DFT results

r2SCAN + spin-orbit coupling gives rhombohedral Fe₃In₂S₂ (R3̄m) a spin magnetisation of 0.70 T. r2SCAN + spin-orbit coupling predicts that cubic MoCr (Pm3̄m) has a spin magnetisation of 0.10 T. r2SCAN + spin-orbit coupling predicts that cubic AgV₄Se₈ (F4̄3m) has a spin magnetisation of 0.25 T. r2SCAN + spin-orbit coupling predicts that CaInMoF6 (P-31c) has a spin magnetisation of 0.21 T. r2SCAN + spin-orbit coupling predicts that tetragonal FeNi₅Al₄ (P4/mmm) has a spin magnetisation of 0.39 T. r2SCAN + spin-orbit coupling gives Cs3TiF6 (Immm) a spin magnetisation of 0.05 T. r2SCAN + spin-orbit coupling gives K3Li2NbF9 (P-3m1) a spin magnetisation of 0.06 T. r2SCAN + spin-orbit coupling gives CrMn2Ni (P4/mmm) a spin magnetisation of 1.21 T. r2SCAN + spin-orbit coupling predicts that cubic HfTiFeCo (F4̄3m) has a spin magnetisation of 0.21 T. r2SCAN + spin-orbit coupling gives cubic MnFeCoSi (F4̄3m) a spin magnetisation of 1.64 T. As measured, it has a saturation moment per atom of 0.8825 μB (single crystal, 50 K, magnetometry). r2SCAN + spin-orbit coupling predicts that TiFe2Ni (P4/mmm) has a spin magnetisation of 0.91 T. r2SCAN + spin-orbit coupling predicts that Fe2Ni9Sn (P4/mmm) has a spin magnetisation of 0.97 T.